Calculated properties

[LDA] NaGeSiN3 in Cm: electron effective mass = 0.42 m_0
[LDA] diamond-cubic Ge in Fd-3m: bulk modulus B0 = 69 GPa; vs observed: bulk modulus = 74 GPa (ultrasonic transit times to 6 GPa)
[HSE06@PBE] SiO2 (silicon(IV) oxide) in P1, No. 1, V_O× defect (site 2 of 8), 24-atom simulation cell: calculated largest energy gap near the Fermi level = 6.344 eV, calculated occupied-unoccupied gap = 6.344 eV; vs observed: undoped SiO2 (quartz, P3121): band gap = 9.0 eV (approximate)
[SevenNet-0+D3(BJ) (machine-learned potential)] alpha-tellurium(IV) oxide, V_O× defect, supercell of 24 atoms, under oxygen-rich conditions: ΔEf = 2.9 eV
[r²SCAN+rVV10] BP in R3m: cell length a = 3.203 angstrom, cell parameter along the c axis = 11.25 angstrom
[PBE0@PBE] Cd4S3Se in Cm, No. 8, (010) face, thickness t = 4.2 Å: electron affinity = 3.2 eV
[PBEsol+D3] Sb2Te3 (diantimony tritelluride) in Pnma, No. 62, 2D slab, 1L nanosheet (remark: doubtful): electron effective mass = 0.11 m_0
[PBE] gamma-Nb4N3: electronic DOS in a window of about ±0.2 eV centered on the Fermi energy = 0.402 states/eV per atom
[AM05] LaPd2Sb2 in P4/nmm, No. 129: electronic DOS in a window of about ±0.2 eV centered on the Fermi energy = 0.370 states/eV per atom
[PET-MAD-S 1.6 (machine-learned potential)] HfMoN2 in P-6m2, No. 187: softest optical mode frequency at q = 0 (negative if unstable) = 146.4 1/cm
[PBE] Hf5Zr2N7 in C2/m, No. 12: electronic DOS in a window of about ±0.4 eV centered on the Fermi energy = 0.308 states/eV per atom
[PET-OMat-S+D3(BJ) (machine-learned potential)] Al6P2As3Sb in Cm: average volume per atom = 23 Å³/atom
[PBE+D3(BJ)] tetragonal barium tin tetrafluoride (remark: doubtful): cell parameter along the c axis = 10.88 angstrom, mean layer spacing = 10.88 angstrom; vs observed: c = 11.289 Å (powder, X-ray diffraction)
[rVV10] Pd (palladium) in Fm-3m, No. 225, (001) face, thickness t = 15.5 Å: E_vac − EF = 5.4 eV; vs observed: Pd (Fm-3m): work function = 4.97 eV (after 1000 h outgassing at 900 K, photoelectric)
[PBEsol] chalcopyrite zinc silicon diarsenide, Bi_Si defect, 1/8 substitution: calculated occupied-unoccupied gap = 0.000 eV
[r2SCAN] LaYAl2O6 in R32, neutral La vacancy, 40-atom cell: total spin moment per cell = 3 μB, maximum atom-resolved spin moment = 0.364 μB
[PBEsol] Al4BSb2As3 in Imm2, No. 44: ρ_calc = 4.203 g/cm3, average nearest-neighbor distance ⟨dNN⟩ = 2.385 angstrom, cell length a = 3.996 angstrom, lattice parameter b = 20.20 angstrom, cell parameter along the c axis = 5.747 angstrom, average distance from Sb to the nearest atom = 2.277 angstrom
[PBE] Ta3NbC4 in Pm-3m, No. 221: formation energy = -0.6 eV/atom
[vdW-DF-C09] Pb5SSe2Te2 in R3m, No. 160: electron effective mass = 0.12 m_0
[PBE] AgAlSSe in Cc, No. 9: smallest interatomic separation = 2.285 angstrom
[PBEsol] GaP (gallium monophosphide) in R-3m, No. 166, +0.75% biaxial strain in the (0001) plane: calculated largest energy gap near the Fermi level = 0.763 eV, calculated occupied-unoccupied gap = 0.763 eV; vs observed: unstrained GaP (phase not stated): band gap = 2.3 eV (indirect, approximate)
[rVV10] Ge4Se3S in R3m, No. 160: formation energy = -0.3 eV/atom
[LDA] BeCo in Pm-3m, (110) surface, 11.0 Å film (remark: doubtful: it includes the strain energy of another functional's geometry): surface energy per unit area = 3.2 J/m2
[PBE] CrMoN2 in P63/mmc, Sn substituting for Mo, 1 in 8 (remark: doubtful): electronic DOS in a window of about ±0.4 eV centered on the Fermi energy = 0.596 states/eV per atom